When Al2 Ga1 N3 [R3, No. 146] is calculated with r²SCAN, the lowest zone-centre optic mode frequency (negative when imaginary) is 186.4 cm-1, the relative permittivity εr (electronic contribution, averaged over directions) is 4.567, the n_avg (long-wavelength limit, mean over directions) is 2.137 and the linear birefringence (e-ray index minus o-ray index) is 0.037. Measurements on Al2 Ga1 N3 (alloy, P63mc) find a refractive index of 2.174 (film, in the basal plane, prism coupling at 632.8 nm).
We ran HSE on Nb2Pt3 [I4/mmm] (on the lattice of Hf2Pt3) and found that its lowest zone-centre optic mode frequency (negative when imaginary) is -42.93 cm-1.